Crystal  Symmetry  Case  Functional  Remark  Result  experiment
USbAsO6  -  two-dimensional structure, +3% biaxial strain in its plane  HSE06  doubtful  conduction band minimum below the vacuum level 3.35 eV  -
RhCo3Ni2  Amm2  +1.2% biaxial strain in the (001) plane  PBEsol  -  magnetization M 1.22 μB/atom  -
tetragonal K2HgSnSe4  I-42m, No. 121  -  r2SCAN  -  enthalpy of formation -0.87 eV atom⁻¹  -
orthorhombic LaWO4  Cmmm, No. 65  -  MACE-MPA-0 (machine-learned potential)  without LO-TO splitting  top zone-centre optical mode 781 cm⁻¹  -
Ru2Ir9Co  P4/mmm  -2.4% biaxial strain in the (001) plane  PBEsol+DMFT  -  maximum dynamically screened moment of a d shell in the paramagnetic state 0.289 Bohr magnetons; largest unscreened (instantaneous) d-shell local moment 1.550 Bohr magnetons; quasiparticle mass enhancement factor m*/mb 1.113  -
rhombohedral cobalt metagermanate (CoGeO3)  R32, No. 155  -  HSE06  -  theoretical band gap Eg 2.98 eV  -
trigonal Ta3Mo2CN4  P3m1, No. 156  -  PBEsol  -  bulk elastic modulus 363 GPa  -
Ag2ZnAsSeS3  Cm  Cm order with 67% unlike pairs  PET-OMAD-S (machine-learned potential)  -  relative energy vs. P1 ordering 11.21 meV/atom  -
orthorhombic AsN2F5  Immm, No. 71  -  PET-MAD-S 1.6+D3(BJ) (machine-learned potential)  -  average volume per atom 15.3 Å³ per atom  -
cubic HfFe4Co  F-43m, No. 216  -  PBEsol  without LO-TO splitting  top zone-centre optical mode 403 cm⁻¹  -
rhombohedral Ge7Si6C  R3m, No. 160  -  r2SCAN  -  lattice parameter along the a axis 3.835 Å; unit-cell edge length c 65.84 Å; ρ 4.093 g cm⁻³; mean nearest-neighbor separation 2.298 Å; minimum distance from C to its nearest neighbors 1.900 Å; longest C–neighbour distance in the first coordination sphere 1.900 Å  -
tetragonal MgAu4As2  P4_2/mnm, No. 136  -  PBEsol  -  average volume per atom 19.4 Å³ per atom  -
BaLaC  P4/nmm  -  MACE-MPA-0 (machine-learned potential)  -  enthalpy of formation 0.19 eV atom⁻¹  -
monoclinic CrPt5  Pm, No. 6  -  BEEF-vdW  doubtful: it includes the strain energy of another functional's geometry  enthalpy of formation -0.06 eV atom⁻¹  -
orthorhombic Pb2TeSe  Ima2, No. 46  on the lattice of In2TeSe  PBEsol  -  theoretical band gap Eg 0.00 eV  unstrained PbSe0.5Te0.5 (alloy, Fm-3m): band gap 0.3 eV (300 K, optical gap)
Fe5Al3  Cmmm  +1.5% uniaxial strain along [001], other dimensions held  r2SCAN  doubtful: it relaxed to a cell whose proportions differ from the given one's by over 8%  density of states N(E) averaged over approximately EF ± 0.2 eV 0.630 states/eV per atom; spin polarization ratio near the Fermi energy -41.73 %; max. atomic spin moment ms 2.784 Bohr magnetons; energy difference ΔE with respect to the unstrained lattice 1.944 meV/atom; applied uniaxial stress (σ > 0 for tension) 3.994 GPa  -